First-principles data

| Compound | Space group | Case | expt. | Theory | Remark | Result |
|---|---|---|---|---|---|---|
| InSb2O4Br | P4/mmm | neutral H in an interstitial position (H_{i}), supercell size: 32 atoms, reference: pure elements | - | r2SCAN | - | formation energy E_f 1.99 eV |
| BaPd2InGe | P4/nmm | - | - | WC | - | electronic density of states near the Fermi level (within about 0.2 eV) 0.625 states/eV per atom |
| Y2InN | R-3m | P substituting for N, 1 in 7 | - | PBEsol | - | electronic density of states near the Fermi level (within about 0.4 eV) 0.570 states/eV per atom |
| Ag4AlInGa2S8 | C2/m | - | - | HSE06 | doubtful: it includes the strain energy of another functional's geometry | ΔE_mix vs. P-3m1 Ag2InGaS4 and P-3m1 Ag2AlGaS4 5.150 meV/atom |
| SrSbS2I | P21/m | (110) surface, 4.2 Å thick film | - | SOGGA | doubtful: it includes the strain energy of another functional's geometry | specific surface energy 0.18 J m-2 |
| Mg3N2 | R-3c | - | Mg3N2 (Ia-3): band gap 2.8 eV | HSE06 | - | theoretical bandgap 2.34 eV |
| MnCo3Se4 | P-43m | Cr substituting for Mn, 1 in 4 | - | LDA | - | electronic density of states near the Fermi level (within about 0.4 eV) 0.892 states/eV per atom; spin polarization P close to the Fermi level -1.43 %; total spin magnetic moment of the cell 6.381 Bohr magnetons; maximum site-projected spin moment 1.753 Bohr magnetons |
| PdP2S6 | C2 | - | - | HSE06+D3 | - | atomic volume 21.1 Å3/atom |
| Ca2PtAl3 | P63/mmc | neutral Al monovacancy (V_{Al}), supercell size: 36 atoms, reference: pure elements | - | PBEsol | - | formation energy E_f 1.72 eV |
| MnFePtNi3 | P4mm | (110) surface, 3.7 Å film | - | PBEsol | - | electron work function 4.91 eV |
| LaAl3Ge2 | P63/mmc | Cd substituting for Al (Cd_{Al}) (7-fold site), substituted fraction x = 1/18 | - | r2SCAN | - | electronic density of states near the Fermi level (within about 0.4 eV) 0.417 states/eV per atom |
| Ni3Co4Ru | P4/mmm | - | - | LDA | - | electronic density of states near the Fermi level (within about 0.4 eV) 1.504 states/eV per atom; spin polarization P close to the Fermi level -29.30 %; maximum site-projected spin moment 1.220 Bohr magnetons |
| Sc4SbS3 | P63/mmc | neutral Sc-on-Sb antisite (Sc_{Sb}), simulation box of 48 atoms | - | WC | - | electronic density of states near the Fermi level (within about 0.4 eV) 0.551 states/eV per atom |
| MgSc2Pd3 | P-3m1 | (10-10) surface, 11.9 Å thick film | - | r2SCAN | - | specific surface energy 1.40 J m-2 |
| PbCd3S4 | Pm | As substituting for S (next to 3 Cd), 1 in 16 | - | AM05 | - | total spin magnetic moment of the cell 0.999 Bohr magnetons; maximum site-projected spin moment 0.176 Bohr magnetons |
| Ti5Mo | P-1 | neutral Ti monovacancy (V_{Ti}) (13-fold site), simulation box of 36 atoms | - | r2SCAN+SOC | - | electronic density of states near the Fermi level (within about 0.4 eV) 1.200 states/eV per atom |
| UMoC2 | Pnma | (001) surface, 11.0 Å film | - | PBEsol | - | theoretical bandgap 0.00 eV |
| BaH4O2Br2 | C2/c | neutral O monovacancy (V_{O}), simulation box of 36 atoms | - | HSE06 | - | theoretical largest gap near E_F 5.750 eV; theoretical highest occupied to lowest unoccupied eigenvalue gap 5.750 eV |
| A15 Nb3Sn | Pm-3n | Mo substituting for Sn, 1 in 8 | - | r2SCAN | - | electronic density of states near the Fermi level (within about 0.4 eV) 0.970 states/eV per atom |
| Sc5As4S | I4/m | (100) surface, 8.5 Å film | - | HSE06 | - | electronic density of states near the Fermi level (within about 0.2 eV) 0.236 states/eV per atom |
| delafossite YCuO2 | R-3m | Cd substituting for Y (Cd_{Y}), substituted fraction x = 1/7 | - | r2SCAN | - | lattice parameter along the a axis 3.505 Å; c-axis length 17.25 Å; average of the 6 shortest interatomic distances from the doping site 2.356 Å; per-atom volume change ΔV/V_0 -0.292 % |
| ScSi2 | C2/c | - | - | r2SCAN | - | electronic density of states near the Fermi level (within about 0.4 eV) 0.379 states/eV per atom |
| BaPtPdAl2 | Cmme | (110) surface, 6.7 Å film | - | HSE06 | doubtful | electronic density of states near the Fermi level (within about 0.2 eV) 0.400 states/eV per atom |
| rock-salt HfN | - | Co substituting for Hf (Co_{Hf}), substituted fraction x = 1/16 | - | PBEsol | - | electronic density of states near the Fermi level (within about 0.4 eV) 0.439 states/eV per atom |